1. Hf2ZrS6 (R-3), +2% biaxial strain in the (0001) plane, other dimensions held: LDA computed direct band gap 1.431 eV
2. Mo4SSe7 (Pm), +1.5% biaxial strain in the (001) plane, other dimensions held: LDA computed VBM–CBM gap 0.73 eV
3. Co₅Pd (P3̄m1), -2.4% axial strain in the [11̄00] direction: PBEsol mean density of states in a window of roughly ±0.4 eV centred on E_F 0.964 states/eV per atom, spin polarization near E_F -50.55 %, maximum site-projected spin moment 1.796 Bohr magnetons, ΔE vs. the undeformed cell 6.170 meV/atom, uniaxial stress (tension positive) -7.433 GPa
4. ThSbSe (P4/nmm): SevenNet-0 (machine-learned potential) ΔH_f -1.28 eV per atom
5. AlB2-type YB₂, -0.75% axial strain in the [11̄00] direction: LDA V/N 11.5 Å³ per atom [observed: unstrained YB2 (P6/mmm): volume 11.98 Å³/atom (diffraction)]
6. SrHfO3 (Cmcm): HSE06@PBE computed VBM–CBM gap 5.73 eV [observed: SrHfO3 (cubic perovskite, Pm-3m): band gap 6.1 eV]
7. In4Se3S (P3m1): PBE+D3(BJ) K_0 28 GPa
8. h-ScN (P6₃/mmc): MS2 (remark: doubtful: it includes the strain energy of another functional's geometry) ΔH_f -1.92 eV per atom [observed: ScN (Fm-3m): formation enthalpy -75 kcal/mol (298 K)]